Calculated properties

MoIrCo5Al [Amm2] (-1% biaxial strain in the (100) plane) was studied in r²SCAN, where its lattice constant a equals 4.128 angstrom, its length of lattice vector b equals 5.053 angstrom, its c equals 8.800 angstrom, its D_calc equals 11.04 g/cm^3, its average nearest-neighbor distance equals 2.455 angstrom and its shortest center-to-vertex distance in the Mo coordination polyhedron equals 2.436 angstrom.

Zr₂AuGa₃ [No. 166] (ε_biax = +2.4% in the (112̄0) plane) was studied in r²SCAN, where its lattice constant a equals 5.371 angstrom, its c equals 13.22 angstrom, its D_calc equals 9.061 g/cm^3, its average nearest-neighbor distance equals 2.787 angstrom, its shortest center-to-vertex distance in the Zr coordination polyhedron equals 3.074 angstrom and its d_max from Zr to its first coordination shell equals 3.349 angstrom.

Hf₂Zr₂CN₃ [No. 166] was studied in r²SCAN, where its lattice constant a equals 3.240 angstrom, its c equals 31.81 angstrom, its D_calc equals 10.22 g/cm^3 and its average nearest-neighbor distance equals 2.263 angstrom.

Within r²SCAN, hexagonal nickel nitride (+0.5% uniaxial deformation along [11̄00]) is found to have a lattice constant a of 4.587 angstrom, a c of 4.234 angstrom, a D_calc of 8.209 g/cm^3, an average nearest-neighbor distance of 1.864 angstrom, a shortest center-to-vertex distance in the Ni coordination polyhedron of 1.863 angstrom and a d_max from Ni to its first coordination shell of 1.867 angstrom. As measured, unstrained Ni3N (P6322) has a = 4.622, c = 4.306 Å. As measured, unstrained Ni3N (hexagonal, P6322) has a density of 7.66 g/cm³.

CaCuO₂ [No. 65] (at a pressure of 8 GPa) was studied in r²SCAN, where its lattice constant a equals 5.323 angstrom, its length of lattice vector b equals 10.86 angstrom, its c equals 3.052 angstrom, its D_calc equals 5.106 g/cm^3, its average nearest-neighbor distance equals 2.032 angstrom and its shortest center-to-vertex distance in the Ca coordination polyhedron equals 2.379 angstrom.

Within HSE06, CsTaAs₂O₈ [No. 12] (ε_biax = +0.5% in the (010) plane) is found to have a lattice constant a of 9.013 angstrom, a length of lattice vector b of 5.451 angstrom, a c of 9.186 angstrom, a D_calc of 4.361 g/cm^3, an average nearest-neighbor distance of 1.824 angstrom and a shortest center-to-vertex distance in the As coordination polyhedron of 1.632 angstrom.

Within r²SCAN, Ag₁₂In₃Bi [No. 229] is found to have a lattice constant a of 8.461 angstrom, a D_calc of 10.13 g/cm^3, an average nearest-neighbor distance of 2.947 angstrom, a shortest center-to-vertex distance in the In coordination polyhedron of 2.940 angstrom and a d_max from In to its first coordination shell of 2.992 angstrom.

Within r²SCAN, CdHgZn2Te4 [Cm] (+0.5% biaxial strain in the (001) plane) is found to have a lattice constant a of 15.01 angstrom, a length of lattice vector b of 4.499 angstrom, a c of 7.714 angstrom, a D_calc of 6.183 g/cm^3, an average nearest-neighbor distance of 2.702 angstrom and a shortest center-to-vertex distance in the Cd coordination polyhedron of 2.801 angstrom.

Ba₂CuGe₂O₇ [No. 113] was studied in r²SCAN, where its lattice constant a equals 8.522 angstrom, its c equals 5.415 angstrom, its D_calc equals 5.029 g/cm^3 and its average nearest-neighbor distance equals 1.920 angstrom. As measured, it has a = 8.466, c = 5.445 Å (tetragonal, non-centrosymmetric, X-ray diffraction).

Ba₃SrZr₂S₄Te₄ [No. 38] was studied in PBEsol, where its lattice constant a equals 7.023 angstrom, its length of lattice vector b equals 7.023 angstrom, its c equals 17.08 angstrom, its D_calc equals 5.207 g/cm^3 and its average nearest-neighbor distance equals 2.844 angstrom.

Within r²SCAN, Mg2HgZn2Se5 [I-4m2] is found to have a lattice constant a of 4.144 angstrom, a c of 29.57 angstrom, a D_calc of 5.066 g/cm^3 and an average nearest-neighbor distance of 2.519 angstrom.

C6Al2Cl10N2S4 [P-1] (at 0.5 GPa) was studied in HSE06+D3, where its lattice constant a equals 7.030 angstrom, its length of lattice vector b equals 7.212 angstrom, its c equals 11.34 angstrom, its D_calc equals 2.010 g/cm^3, its average nearest-neighbor distance equals 1.756 angstrom and its shortest center-to-vertex distance in the Cl coordination polyhedron equals 1.676 angstrom. As measured, C6Al2Cl10N2S4 (P-1) has a = 7.202, b = 7.229, c = 11.284 Å (293 K, X-ray diffraction, on the paper's own axes).

CaY₃Al₈ [No. 160] (ε_biax = -3% in the (0001) plane) was studied in r²SCAN, where its lattice constant a equals 5.408 angstrom, its c equals 27.74 angstrom, its D_calc equals 3.706 g/cm^3, its average nearest-neighbor distance equals 2.872 angstrom, its shortest center-to-vertex distance in the Al coordination polyhedron equals 2.697 angstrom and its d_max from Al to its first coordination shell equals 2.809 angstrom.

Within r²SCAN, Ru₄PtNi [No. 6] is found to have a lattice constant a of 5.413 angstrom, a length of lattice vector b of 4.257 angstrom, a c of 7.086 angstrom, a D_calc of 13.62 g/cm^3, an average nearest-neighbor distance of 2.604 angstrom and a cell angle beta (conventional cell) of 100.7 deg.

Sr4AgCu3 [Pmm2] (-0.5% uniaxial strain along [100]) was studied in r²SCAN, where its lattice constant a equals 4.432 angstrom, its length of lattice vector b equals 4.510 angstrom, its c equals 11.65 angstrom, its D_calc equals 4.626 g/cm^3, its average nearest-neighbor distance equals 2.895 angstrom and its shortest center-to-vertex distance in the Cu coordination polyhedron equals 2.537 angstrom.

Within r²SCAN, Ir2Ga5 [C2/c] (-2% uniaxial strain along [010]) is found to have a lattice constant a of 13.16 angstrom, a length of lattice vector b of 4.682 angstrom, a c of 7.513 angstrom, a D_calc of 10.85 g/cm^3, an average nearest-neighbor distance of 2.501 angstrom and a shortest center-to-vertex distance in the Ga coordination polyhedron of 2.465 angstrom.

Within r2SCAN+rVV10, PtSCl₂ [No. 2] is found to have a lattice constant a of 4.012 angstrom, a length of lattice vector b of 6.514 angstrom, a c of 7.492 angstrom, a D_calc of 5.454 g/cm^3, an average nearest-neighbor distance of 2.196 angstrom and a shortest center-to-vertex distance in the Cl coordination polyhedron of 2.078 angstrom.

Within HSE06+D3, ZrAs₂O₆F₂ [No. 164] (-1.2% uniaxial deformation along [0001]) is found to have a lattice constant a of 5.688 angstrom, a c of 6.022 angstrom, a D_calc of 3.691 g/cm^3, an average nearest-neighbor distance of 1.700 angstrom, a shortest center-to-vertex distance in the As coordination polyhedron of 1.653 angstrom and a d_max from As to its first coordination shell of 1.705 angstrom.

Within r²SCAN, Na₅AgAs₂S₈ [No. 6] (-1.5% uniaxial deformation along [010]) is found to have a lattice constant a of 6.855 angstrom, a length of lattice vector b of 7.975 angstrom, a c of 7.475 angstrom, a D_calc of 2.557 g/cm^3, an average nearest-neighbor distance of 2.361 angstrom and a shortest center-to-vertex distance in the Na coordination polyhedron of 2.669 angstrom.

MgCo₂ [No. 227] (parallel magnetic moments) was studied in PBEsol, where its lattice constant a equals 6.731 angstrom, its D_calc equals 6.194 g/cm^3 and its average nearest-neighbor distance equals 2.517 angstrom.

CdSbSe₂I [No. 12] was studied in HSE06, where its lattice constant a equals 13.77 angstrom, its length of lattice vector b equals 4.117 angstrom, its c equals 10.48 angstrom, its D_calc equals 5.803 g/cm^3, its average nearest-neighbor distance equals 2.732 angstrom and its cell angle beta (conventional cell) equals 91.44 deg.

Within r²SCAN, sodium antimonate [No. 63] (+2% uniaxial deformation along [010]) is found to have a lattice constant a of 7.620 angstrom, a length of lattice vector b of 7.871 angstrom, a c of 7.694 angstrom, a D_calc of 5.549 g/cm^3, an average nearest-neighbor distance of 2.061 angstrom and a shortest center-to-vertex distance in the Sb coordination polyhedron of 1.971 angstrom. Experiment gives unstrained NaSbO3 (brizziite, R-3) a density of 4.95 g/cm³ (calculated from X-ray cell).

Sc₂OS₂ [No. 129] (ε_biax = +2.4% in the (001) plane) was studied in r²SCAN, where its lattice constant a equals 3.717 angstrom, its c equals 12.91 angstrom, its D_calc equals 3.165 g/cm^3, its average nearest-neighbor distance equals 2.310 angstrom, its shortest center-to-vertex distance in the S coordination polyhedron equals 2.342 angstrom and its d_max from S to its first coordination shell equals 2.772 angstrom.

Pb₂NbIrO₆ [No. 225] was studied in r²SCAN, where its lattice constant a equals 8.031 angstrom, its D_calc equals 10.20 g/cm^3 and its average nearest-neighbor distance equals 2.158 angstrom.

Rb₂LiCrI₆ [No. 164] was studied in PBEsol, where its lattice constant a equals 7.880 angstrom, its c equals 6.874 angstrom, its D_calc equals 4.453 g/cm^3, its average nearest-neighbor distance equals 2.953 angstrom, its shortest center-to-vertex distance in the Li coordination polyhedron equals 2.890 angstrom and its d_max from Li to its first coordination shell equals 2.890 angstrom.

AmBi [No. 166] was studied in PBEsol, where its lattice constant a equals 4.490 angstrom, its c equals 11.12 angstrom, its D_calc equals 11.60 g/cm^3 and its average nearest-neighbor distance equals 3.187 angstrom.

Within r²SCAN, AgCuAu₂Sn₂ [No. 71] (+2% uniaxial deformation along [100]) is found to have a lattice constant a of 4.114 angstrom, a length of lattice vector b of 4.186 angstrom, a c of 13.46 angstrom, a D_calc of 11.50 g/cm^3, an average nearest-neighbor distance of 2.749 angstrom and a shortest center-to-vertex distance in the Cu coordination polyhedron of 2.763 angstrom.

Within r²SCAN, A15 triniobium aluminide is found to have a lattice constant a of 5.184 angstrom, a D_calc of 7.286 g/cm^3 and an average nearest-neighbor distance of 2.669 angstrom. In the lab, Nb3Al (Pm-3n) shows a = 5.187 Å (Cr3Si type, as cast) and a density of 7.3 g/cm³ (A15).

SrNiCuZn [No. 160] was studied in r²SCAN, where its lattice constant a equals 4.187 angstrom, its c equals 15.70 angstrom, its D_calc equals 5.753 g/cm^3 and its average nearest-neighbor distance equals 2.559 angstrom.

Within HSE06, ordered GeSe₀.₅Te₀.₅ [No. 8] (ε_biax = +3% in the (001) plane) is found to have a lattice constant a of 7.769 angstrom, a length of lattice vector b of 4.180 angstrom, a c of 6.876 angstrom, a D_calc of 5.549 g/cm^3, an average nearest-neighbor distance of 2.656 angstrom and a shortest center-to-vertex distance in the Se coordination polyhedron of 2.579 angstrom.

Within r²SCAN, tantalum arsenide [No. 109] is found to have a lattice constant a of 3.438 angstrom, a c of 11.74 angstrom, a D_calc of 12.24 g/cm^3, an average nearest-neighbor distance of 2.611 angstrom, a shortest center-to-vertex distance in the Ta coordination polyhedron of 2.611 angstrom and a d_max from Ta to its first coordination shell of 2.618 angstrom. In the lab, TaAs (I41md) shows a = 3.431, c = 11.625 Å.

PbGe₃SSe₃ [No. 8] (-2.25% uniaxial deformation along [010]) was studied in HSE06, where its lattice constant a equals 14.66 angstrom, its length of lattice vector b equals 3.889 angstrom, its c equals 6.978 angstrom, its D_calc equals 5.890 g/cm^3, its average nearest-neighbor distance equals 2.621 angstrom and its shortest center-to-vertex distance in the Se coordination polyhedron equals 2.572 angstrom.